formula & symmetry & system & theory & result & lab value \\
\hline
Mn$_{3}$SnN & Cmcm & - & DFT (PBEsol) & density of states within about 0.2 eV of the Fermi level 0.832 states/eV per atom; spin polarisation near the Fermi level -39.62 %; shear modulus (Hill average) 47.36 GPa; Young's modulus (Hill average) 128.9 GPa; largest spin moment on one atom 2.307 μB; Poisson's ratio (Hill average) 0.361 & Mn3SnN (Pm-3m): ordered moment 2.5 μB (powder, for Mn, 250 K, neutron diffraction) \\
A15 trivanadium silicide & Pm$\bar{3}$n & -1% uniaxial strain along [110] & DFT (PBEsol) & density of states within about 0.2 eV of the Fermi level 1.471 states/eV per atom; energy relative to the unstrained cell 0.030 meV/atom; uniaxial stress, positive in tension -1.179 GPa & - \\
IrCoAl2 & P4/mmm & +1% biaxial strain in the (001) plane & MS1 & density of states within about 0.2 eV of the Fermi level 0.217 states/eV per atom; mean Fermi velocity 6.056 10⁵ m/s; spin polarisation near the Fermi level 32.04 %; largest spin moment on one atom 0.629 μB; energy relative to the unstrained cell 3.103 meV/atom; mean in-plane stress, positive in tension 4.098 GPa & - \\
CaRuC & P4/nmm & at 4.5 GPa & v2-sregTM & density of states within about 0.2 eV of the Fermi level 0.503 states/eV per atom & - \\
Hf$_{8}$Mo & I4/mmm & - & DFT-LDA & density of states within about 0.2 eV of the Fermi level 1.495 states/eV per atom & - \\
RhAlCu$_{2}$ & Pmm2 & -3% biaxial strain in the (001) plane, other dimensions held & optPBE-vdW & density of states within about 0.2 eV of the Fermi level 0.405 states/eV per atom; energy relative to the unstrained cell 28.25 meV/atom; mean in-plane stress, positive in tension -11.93 GPa & - \\
Ca$_{4}$MgIn$_{3}$ & R$\bar{3}$m & - & PBEsol+SOC & density of states within about 0.2 eV of the Fermi level 0.485 states/eV per atom & - \\
HfZrW2C4 & P2/m & - & optB88-vdW & density of states within about 0.2 eV of the Fermi level 0.282 states/eV per atom & - \\
SrLa$_{2}$Cu$_{3}$Ag$_{3}$ & P$\bar{6}$2m & +1.6% uniaxial strain along [11-20] & DFT-LDA & density of states within about 0.2 eV of the Fermi level 0.670 states/eV per atom & - \\
MoReGaC & P$\bar{3}$m1 & - & DFT (PBEsol) & density of states within about 0.2 eV of the Fermi level 0.852 states/eV per atom & - \\
niobium monoxide & P4/nmm & - & LDA (VWN) & density of states within about 0.2 eV of the Fermi level 0.729 states/eV per atom; mean Fermi velocity 3.364 10⁵ m/s & - \\
HfMnCoRh & F$\bar{4}$3m & - & WC & density of states within about 0.2 eV of the Fermi level 0.490 states/eV per atom; mean Fermi velocity 3.293 10⁵ m/s; spin polarisation near the Fermi level 29.48 %; largest spin moment on one atom 3.599 μB & - \\
Ti$_{8}$Cr & I4/mmm & - & r2SCAN meta-GGA & density of states within about 0.2 eV of the Fermi level 1.736 states/eV per atom & - \\
Sc4Zr2Al2SiC & I4/mmm & -2.4% uniaxial strain along [100] & DFT (PBEsol) & density of states within about 0.2 eV of the Fermi level 0.470 states/eV per atom; energy relative to the unstrained cell 4.512 meV/atom; uniaxial stress, positive in tension -2.933 GPa & - \\
ScZrBi & I4/mmm & - & optPBE-vdW & density of states within about 0.2 eV of the Fermi level 1.129 states/eV per atom & - \\
Mg$_{4}$PdAg$_{2}$ & R$\bar{3}$m & - & r2SCAN+SOC & density of states within about 0.2 eV of the Fermi level 0.338 states/eV per atom & - \\